| Formula | Space group | Case | observed | Method | Remark | Result |
|---|---|---|---|---|---|---|
| (100) Pd2Ni3 surface | C2/m | film 11.0 angstroms in thickness | - | PBEsol | - | WF 5.0 eV |
| GaB3Sb4 | Pmm2 | - | - | PET-OMat-S (machine-learned potential) | - | cell volume per atom 21 Å3/atom |
| NbMoWS6 | P1 | - | - | optB86b-vdW | doubtful: it includes the strain energy of another functional's geometry | energy relative to the composition-weighted average of NbW2S6 and NbMo2S6 in their Cm forms -1.078 meV atom⁻¹ |
| GeSi4 | Cm | As substituting for Ge (site 2 of 2), 1 in 6 | Si0.8Ge0.2 (alloy, amorphous): optical gap 1.62 eV (film, hydrogenated (a-Si1-xGex:H), glow discharge) | r²SCAN | - | computed widest band gap in the vicinity of the Fermi level 0.609 eV; computed highest occupied to lowest unoccupied eigenvalue gap 0.000 eV |
| NiCu | - | (11-20) film, about 7 Å thick ({110} on the underlying cubic axes) | - | PBEsol | - | WF 4.5 eV |
| Mo2S3Se | C2/m | free-standing 2D crystal, number of layers: 1 | - | PBE+D3(BJ) | doubtful | ionization energy 6.0 eV |
| Al4AsP3 | P-43m | - | - | LDA | doubtful | average high-frequency dielectric constant 8.643; polarization-averaged long-wavelength refractive index 2.940 |
| KSbO3 | R-3 | (11-20) surface, 8.2 Å film | - | PBE | - | E_surf 0.6 J/m2 |
| Cs3La2LuS6 | C2/m | - | - | AM05 | doubtful: it includes the strain energy of another functional's geometry | energy relative to the composition-weighted average of CsLuS2 and CsLaS2 in their R-3m forms 11.14 meV atom⁻¹ |
| ScAl2P3 | P-6m2 | (11-20) surface, 7.3 Å film | - | PBEsol | doubtful: it includes the strain energy of another functional's geometry | E_surf 1.2 J/m2 |
| GeSi7 | Amm2 | neutral Si vacancy defect (VSi) (site 1 of 5), simulation box of 32 atoms | - | PBEsol | - | mean outward NN displacement Δr around the defect -0.572 Å; maximum host-atom displacement 2.048 Å |
| hexagonal-diamond Ge | P6_3/mmc | - | Ge (Fd-3m): volume 22.63 Å³/atom (298 K, diffraction) | SevenNet-l3i5 (machine-learned potential) | - | cell volume per atom 24 Å3/atom |
| SnPb2GeSe4 | P4/mmm | - | - | PBEsol | - | formation energy from the elements -0.4 eV atom⁻¹ |
| (10-10) Li6SbAs surface | R-3m | film 6.5 angstroms in thickness | - | r²SCAN | - | computed min. direct gap 0.823 eV |
| (11-20) Co2GaAl2 surface | P3m1 | film 4.0 angstroms in thickness | - | PBEsol | - | E_surf 1.9 J/m2 |
| (11-20) HfMoN2 surface | P-6m2 | film 7.4 angstroms in thickness | - | LDA | doubtful: it includes the strain energy of another functional's geometry | E_surf 2.8 J/m2 |
| (100) BiCuSeO surface | P4/nmm | film 3.9 angstroms in thickness | bulk BiCuSeO (tetragonal ZrCuSiAs type, P4/nmm): band gap 0.8 eV (powder, 300 K, UV-Vis diffuse reflectance) | PBEsol | - | computed VBM–CBM gap 0.4 eV |
| AlIn2GaAs2P2 | Cmm2 | - | - | HSE06 | - | computed VBM–CBM gap 1.5 eV |
| zabuyelite (Li2CO3) | C2/c | (001) surface plane, film 5.8 angstroms in thickness | - | PBE0@PBE | - | conduction band minimum below the vacuum level 0.5 eV |
| CoAl | - | (001) film, about 12 Å thick (on the ordered crystal's own axes), with Ag for the outermost Al | - | PBEsol | - | average nearest-neighbor distance ⟨d_NN⟩ 2.444 Å; height difference Δz between the highest and lowest atoms 10.81 Å; substituent–host NN distance in the slab 2.595 Å |
| Cs2PdI6 | I4/mmm | (100) surface, 8.9 Å film | - | CHGNet 0.3.0+D3(BJ) (machine-learned potential) | - | E_surf 0.2 J/m2 |
| Sn4S5TeSe2 | Cm | - | - | r²SCAN | - | K_0 41 GPa |
| ZB GaAs | - | - | band gap 1.42 eV (zincblende, 300 K, spectroscopic ellipsometry) | HSE06@PBE | - | computed VBM–CBM gap 0.9 eV |
| tetragonal KNbO3 | - | neutral O vacancy defect (VO) (next to 1 Nb), 30 atoms per supercell, pure elements as reference | - | PBEsol | - | energy of formation 5.3 eV |
| CoPd | - | (100) film, about 8 Å thick ({110} on the underlying cubic axes), with Ir for the outermost Pd | - | PBEsol | - | WF 4.8 eV |
| PtCu | - | (11-20) film, about 10 Å thick ({110} on the underlying cubic axes), with Ni for the outermost Cu | - | r²SCAN | - | mean density of states in a window of roughly ±0.2 eV centred on E_F 0.653 states/eV per atom; spin polarization around the Fermi energy -43.96 %; largest on-site spin moment 1.094 Bohr magnetons |
| (001) LiAlO2 surface | P4_12_12 | film 6.3 angstroms in thickness | - | revPBE+D3(BJ) | - | conduction band minimum below the vacuum level 2.3 eV |
| In2GaPAs2 | P3m1 | - | - | SevenNet-0 (machine-learned potential) | - | K_0 50 GPa |
| Hf2ZrTiN4Br4 | Fmm2 | free-standing 2D crystal, 2-layer | - | r²SCAN+D3(BJ) | doubtful | ionization energy 6.7 eV |
| Zr2SnGeO8 | I-42m | - | - | HSE06@PBE | - | computed VBM–CBM gap 3.9 eV |
| Sb2SeTe2 | R-3m | - | Sb2SeTe2 (alloy, R-3m): band gap 0.38 eV (4.2 K, infrared transmission) | PBE+D3(BJ) | - | computed VBM–CBM gap 0.2 eV |
| rutile VO2 | P42/mnm | (001) surface, 6.8 Å film | VO2 (P21/c): work function 4.81 eV | WC | - | WF 4.4 eV |